Benchmark for MgCePd (P-62m)

### Lattice constant c
| source | value | notes |
|---|---|---|
| DFT-PBEsol | 4.037 Å | calculated |
| lab | 4.104 Å | diffraction |

### Volume
| source | value | notes |
|---|---|---|
| PET-OMat-S (machine-learned potential) | 22.98 Å³/atom | calculated |
| DFT-r2SCAN | 23.29 Å³/atom | calculated |
| r2SCAN+rVV10 | 22.93 Å³/atom | calculated |
| DFT-PBEsol | 21.77 Å³/atom | calculated |
| lab | 23.25 Å³/atom | diffraction |

### Lattice constant a
| source | value | notes |
|---|---|---|
| DFT-PBEsol | 7.487 Å | calculated |
| lab | 7.651 Å | - |
| lab | 7.673 Å | diffraction |